{"formula": "InPS₃", "sg": "Immm, orthorhombic", "xc": "DFT (LDA)", "remark": "doubtful: it relaxed to a cell whose proportions differ from the given one's by over 8%", "volume [Å³ per atom]": 21.2}
{"formula": "Ag-Au-Cu compound Ag₂AuCu₅", "sg": "Amm2, orthorhombic", "case": "at 5 gigapascals", "xc": "EAM (force field)", "volume [Å³ per atom]": 13.6}
{"formula": "sodium silver gold telluride Na₂AgAuTe₂", "sg": "P-6m2, hexagonal", "xc": "PET-OMat-S (machine-learned potential)", "volume [Å³ per atom]": 27.6}
{"formula": "Ru2Ge3", "sg": "C2/c", "experiment": "Ru2Ge3 (Pbcn): volume 14.68 Å³/atom (diffraction)", "xc": "PET-OMat-S (machine-learned potential)", "volume [Å³ per atom]": 17.4}
{"formula": "Si₂CN₄", "sg": "Aea2, orthorhombic", "xc": "hybrid DFT (HSE06)", "volume [Å³ per atom]": 13.2}
{"formula": "Zr₂Ti₂Se₇Te", "sg": "Pm, monoclinic", "xc": "r2SCAN+D3(BJ)", "volume [Å³ per atom]": 24.5}
{"formula": "Zr-Zn-Bi compound Zr₆ZnBi₂", "sg": "P-62m, hexagonal", "xc": "DFT (r2SCAN)", "volume [Å³ per atom]": 22.8}
{"formula": "lanthanum diselenide (LaSe₂)", "sg": "Pma2, orthorhombic", "xc": "DFT (r2SCAN)", "volume [Å³ per atom]": 26.2}
{"formula": "LuZnSn2", "sg": "P4/nmm", "xc": "DFT (PBEsol)", "volume [Å³ per atom]": 21.6}
{"formula": "ruthenium germanide Ru₃Ge", "sg": "Pm-3m, cubic", "xc": "HISS", "volume [Å³ per atom]": 14.1}
{"formula": "zinc molybdenum oxide ZnMoO₃", "sg": "R3c, rhombohedral", "xc": "CHGNet 0.3.0 (machine-learned potential)", "volume [Å³ per atom]": 11.5}
{"formula": "D019 Co₃Mo", "experiment": "volume 11.69 Å³/atom (diffraction)", "xc": "EAM (force field)", "volume [Å³ per atom]": 12.2}